CaCdO2 (space group No. 129), 2 + 2 superlattice by r2SCAN => atomic volume 13.4 Å^3/atom
Ti2Fe4AlGa (space group Pmma), 2 + 2 superlattice by PBEsol => atomic volume 12.0 Å^3/atom
TaNbCrMoC2 (space group No. 156), 1 + 1 superlattice by PBEsol => atomic volume 12.3 Å^3/atom
RhCo4 (space group No. 12) by PBEsol => atomic volume 11.2 Å^3/atom
MoWPt4Co2 (space group Amm2), 1 + 1 superlattice by EAM (force field) => atomic volume 14.5 Å^3/atom
MnNi2Pd2Cu3 (space group P4mm), 1 + 1 superlattice by PBEsol => atomic volume 12.1 Å^3/atom
FePtNi2 (space group No. 119) by r2SCAN => atomic volume 12.3 Å^3/atom
Eu2Zn4Si3Ge (space group No. 38) by HSE06 => atomic volume 19.1 Å^3/atom
CrWB8 (space group Pmn21), 2 + 2 superlattice by PBEsol => atomic volume 7.9 Å^3/atom
TaVIr2 (space group No. 123), 3 + 3 superlattice by PET-OMat-S (machine-learned potential) => atomic volume 15.0 Å^3/atom
Pb2Mg2Sn2Te3Se3 (space group Pm), 1 + 1 superlattice by PBEsol => atomic volume 28.2 Å^3/atom
CoPdNi2 (space group No. 166) by SevenNet-l3i5 (machine-learned potential) => atomic volume 12.1 Å^3/atom
Eu2Li2Te2HF (space group No. 115), 1 + 1 superlattice by SevenNet-0 (machine-learned potential) => atomic volume 21.2 Å^3/atom
CsCl-type ruthenium monosilicide by PBEsol => atomic volume 12.3 Å^3/atom
VWBC (space group No. 31), 1 + 1 superlattice by PET-OMat-S (machine-learned potential) => atomic volume 10.4 Å^3/atom
ScAu (space group Pmma) by PBEsol => atomic volume 18.9 Å^3/atom; vs experiment: ScAu (Pm-3m): volume = 19.14 Å³/atom (diffraction)